Crystal	Space group	System	experimental value	Method	Remark	Result
Sc8Fe2InGa5	I4/mmm	-	-	DFT-HSE06	-	calculated E_gap 0.00 eV
Bi4Si3O12	I-43d	Sb substituting for Bi, 1 in 8	-	DFT-r2SCAN	-	ΔE_sub 0.11 eV
UFe2Si2	I4/mmm	(100) face, 7.8 Å thin film	-	DFT-PBEsol	doubtful	electron work function 4.40 eV
Ba2Cu2Cr2Te5S	Pm	-	-	DFT-PBEsol	-	mean atomic volume 25.8 Å³/atom
Rh5AgIn4	P4/mmm	(101) face, 9.4 Å thin film	-	MACE-MPA-0 (machine-learned potential)	-	γ_surf 1.67 J/m²
wurtzite indium phosphide	-	Ni_In, 1 of 18 replaced	-	vdW-DF2	doubtful: it includes the strain energy of another functional's geometry	ΔE_sub 1.15 eV
ordered Ba0.8Ca0.2F2	I4/m	neutral v_F (7-fold site), 30-atom host supercell, chemical potentials taken from the elemental phases	-	DFT-HSE06	-	E_form 6.58 eV
In2AlPAs2	P3m1	-	-	DFT-HSE06	-	calculated largest energy gap near the Fermi level 1.180 eV; calculated energy gap between occupied and unoccupied states 1.180 eV
Ca4In2O	I41/amd	(001) face, 13.7 Å thin film	-	DFT-r2SCAN	-	γ_surf 0.78 J/m²
Mn3PtS8	R-3m	-	-	DFT (LDA)	doubtful: the moment doesn't fit the electron count, so bands are partly filled on this k-mesh	maximum atom-resolved spin moment 2.993 Bohr magnetons
CsTlTeSe2	C2/m	(010) face, 10.7 Å thin film	-	PBEsol+D3(BJ)	-	E_vac − E_CBM 2.80 eV
Y2ScIn2	P4/mbm	(100) face, 15.6 Å thin film	-	DFT (LDA)	-	electronic DOS in a window of about ±0.2 eV centered on the Fermi energy 1.182 states/eV per atom
lithium niobite (LiNbO2)	P63/mmc	Pd_Nb, 1 of 8 replaced	-	DFT-r2SCAN	-	total magnetic moment per cell 1 Bohr magnetons; maximum atom-resolved spin moment 0.132 Bohr magnetons
chalcopyrite copper gallium sulfide	-	Te_Cu, 1 of 8 replaced	undoped CuGaS2 (I-42d): band gap = 2.5 eV (10 K, free-exciton photoluminescence)	DFT-HSE06	doubtful	calculated largest energy gap near the Fermi level 0.978 eV
VNi6Ge6	P6/mmm	(10-11) face, 11.3 Å thin film	-	DFT-r2SCAN	-	γ_surf 1.38 J/m²
Ge5S2Se2Te	Cm	(010) face, 5.9 Å thin film	-	DFT-r2SCAN	-	ionisation energy 4.84 eV
Ca2MnN3	P-1	-	-	DFT-r2SCAN	doubtful	mean atomic volume 13.3 Å³/atom
Cu5ZnO8	F-43m	neutral O interstitial, 28-atom cell	-	r2SCAN+D4	-	electronic DOS in a window of about ±0.4 eV centered on the Fermi energy 0.373 states/eV per atom; spin polarisation of the electronic states near the Fermi level 18.95 %; total magnetic moment per cell 14.22 Bohr magnetons; maximum atom-resolved spin moment 0.966 Bohr magnetons
Zn3HgV4O14	C2	-	-	DFT-r2SCAN	-	mass density 4.856 g cm⁻³; average distance from each atom to its closest neighbor 1.771 Å; lattice parameter a 10.48 Å; length of lattice vector b 8.543 Å; unit-cell edge length c 6.885 Å; interaxial angle β in the conventional cell 113.8 deg
Hf5TiCN5	Pm	-	-	DFT-r2SCAN	-	electronic DOS in a window of about ±0.4 eV centered on the Fermi energy 0.302 states/eV per atom
Sc2Cu2Bi	P4/mbm	(101) face, 6.7 Å thin film	-	DFT (LDA)	doubtful: it includes the strain energy of another functional's geometry	γ_surf 1.51 J/m²
Sc4PdIn3	-	(110) film, about 9 Å thick (on the ordered crystal's own axes), with Ga for the outermost In	-	DFT-HSE06	-	electron work function 3.59 eV
Ta3CrC4	P4/mmm	Mo_Cr, 1 of 4 replaced	-	DFT-r2SCAN	doubtful: it includes the strain energy of another functional's geometry	ΔE_sub -0.02 eV
TaFeSi	Pnma	(100) face, 6.1 Å thin film	-	DFT-PBEsol	-	electron work function 5.03 eV
Ga2Al2PAs3	Cm	-	-	DFT-HSE06	-	calculated largest energy gap near the Fermi level 1.989 eV; calculated energy gap between occupied and unoccupied states 1.989 eV
Ag2O3	Fdd2	(110) surface, 12.1 Å film	-	DFT-HSE06	-	calculated E_gap 0.90 eV
Ti2VMo5	I4/mmm	-	-	r2SCAN+SOC	-	electronic DOS in a window of about ±0.4 eV centered on the Fermi energy 1.021 states/eV per atom
Ti2RhSi2	C2/m	(001) face, 7.9 Å thin film	-	DFT (LDA)	-	electron work function 3.84 eV
RbCdCrCl6	P312	-	-	r2SCAN+rVV10	-	maximum atom-resolved spin moment 2.819 Bohr magnetons
BaSrPtGe	R3m	-	-	DFT-r2SCAN	doubtful: the k-mesh, or the interpolation on it, may be too coarse	lattice parameter a 4.460 Å; unit-cell edge length c 25.52 Å
Nb5Pt4Cu	P4/mmm	neutral Nb_Pt (site 1 of 2), supercell of 40 atoms	-	r2SCAN+SOC	-	electronic DOS in a window of about ±0.4 eV centered on the Fermi energy 0.745 states/eV per atom
Gd3InO6	Cmc21	Sn_In, 1 of 4 replaced	-	HISS	-	calculated largest energy gap near the Fermi level 2.865 eV; calculated energy gap between occupied and unoccupied states 1.329 eV; maximum atom-resolved spin moment 6.942 Bohr magnetons